G0W0@r2SCAN, plus r2SCAN's shift by spin-orbit coupling gives Sr₂Si₅N₈ in Pmn2₁, #31 (r²SCAN-relaxed geometry) a theoretical band gap of 5.06 eV. Experiment gives Sr2Si5N8 (Pmn21) an optical gap of 4.4 eV (approximate, reflection spectrum).

SCAN gives Ba₃ThSe₇ in Imm2, #44 a volume of 31.9 Å³/atom.

DFT (PBE) gives europium(III) fluoride in Pnma, #62 a spin moment of Eu of 5.94 μB.

r2SCAN meta-GGA gives Li₂EuGeS₄ in I-42m, #121 a cohesive energy of 4.04 eV per atom.

DFT-LDA gives γ-copper(I) chloride a theoretical band gap of 0.63 eV. In experiments on it, the band gap is 3.4 eV.

PBE+D3 gives manganese aluminate spinel (remark: D3 may have made this false) a bulk modulus of 187 GPa. When it is measured, the bulk modulus is 200 GPa (single crystal, Brillouin scattering).

MS2 gives cerussite (lead carbonate) a formation energy of -1.35 eV/atom. Measurements on it find a formation enthalpy of -167.2 kcal/mol (cerussite).

vdW-DF-cx predicts that BaIn2O4 in P21/c has a lattice constant a of 10.400 Å, a lattice constant b of 5.846 Å, a lattice constant c of 14.443 Å and a cell angle β of 109.84 degrees.

r2SCAN meta-GGA gives hexavanadium tridecaoxide in C2/m, #12 a spin moment of V of 0.75 μB and a spin moment of O of 0.14 μB.

BLYP predicts that EuIr₂Si₂ in I4/mmm, #139 has a longitudinal speed of sound of 4.43 km/s, a transverse speed of sound of 2.69 km/s and a Debye temperature of 334 K. Experimentally, EuIr2Si2 (I4/mmm) has a Debye temperature of 270 K (single crystal, calorimetric, low-temperature specific heat).

RPBE predicts that schafarzikite (FeSb₂O₄) has a highest phonon at Γ with LO-TO splitting of 666 cm⁻¹.

r2SCAN meta-GGA gives lanthanum hexaboride in Pm-3m, #221 an isotropic shear modulus of 139 GPa, an isotropic Young's modulus of 332 GPa, an elastic constant C11 of 491 GPa, an elastic constant C12 of 24.2 GPa, an elastic constant C13 of 24.2 GPa and an elastic constant C33 of 491 GPa. In the lab, it shows a Young's modulus of 478 GPa (CaB6 type), a C11 of 474 GPa (single crystal, 200 K, ultrasonic) and a C12 of 18 GPa (single crystal, 200 K, ultrasonic).

r2SCAN meta-GGA gives CsCl-type cesium iodide in Pm-3m, #221 an isotropic shear modulus of 7.46 GPa. When it is measured, the shear modulus is 7.3 GPa (CsCl type).

DFT-LDA predicts that rock-salt europium selenide has a lattice constant a of 5.893 Å. Experimentally, EuSe (Fm-3m) has a = 6.195 Å.

optB88-vdW predicts that Pb₂MnO₄ in P-42₁c, #114 has a spin moment of Mn of 2.34 μB.

optB88-vdW gives cubic perovskite barium stannate a theoretical least direct gap of 1.07 eV. Experimentally, it has a smallest direct gap of 3.5 eV (cubic perovskite, approximate).

r2SCAN+U gives Ca₃Fe₂Si₃O₁₂ garnet an elastic constant C33 of 285 GPa, an elastic constant C44 of 81.9 GPa and an elastic constant C66 of 81.9 GPa. In the lab, it shows a C44 of 85 GPa (andradite, garnet, single crystal, 298 K, 96 mol% andradite).

vdW-DF3-opt2 gives spinel CdCr2S4 in Fd-3m a magnetic moment of 0.86 μB/atom. When it is measured, the saturation moment per atom is 0.8286 μB (single crystal, 4.5 K, SQUID magnetometry at 1 T).

RPBE gives rutile cobalt(II) fluoride an isotropic shear modulus of 21.9 GPa, an isotropic Young's modulus of 60.4 GPa, an isotropic Poisson's ratio of 0.381, an elastic constant C11 of 88.2 GPa, an elastic constant C12 of 82.7 GPa and an elastic constant C13 of 69.3 GPa. Measurements on it find a shear modulus of 37.71 GPa (rutile, 298 K, Hill average from single-crystal elastic constants, ultrasonic pulse) and a Poisson's ratio of 0.347 (rutile, 298 K, Hill average from single-crystal elastic constants, ultrasonic pulse).

B3LYP predicts that cadmium telluromolybdate in P-42₁m, #113 has a formation energy of -1.59 eV/atom.

B3LYP gives rock-salt LaS in Fm-3m a volume of 26.3 Å³/atom. In the lab, LaS (Fm-3m) shows a volume of 25.08 Å³/atom (diffraction).

LAK gives rutile (titanium dioxide) a formation energy of -3.35 eV/atom. When it is measured, the formation enthalpy is -912 kJ/mol (rutile, 298 K).

r2SCAN0 gives magnesium ferrite in Imma, #74 a bulk modulus of 199 GPa. As measured, MgFe2O4 (alloy, Fd-3m) has a bulk modulus of 176.3 GPa (ultrasonics at 300 MPa).

MS2 predicts that copper iron sulfide in I-42d, #122 (remark: in its own antiferromagnetic order) has a magnetic moment of 0.00 μB/atom.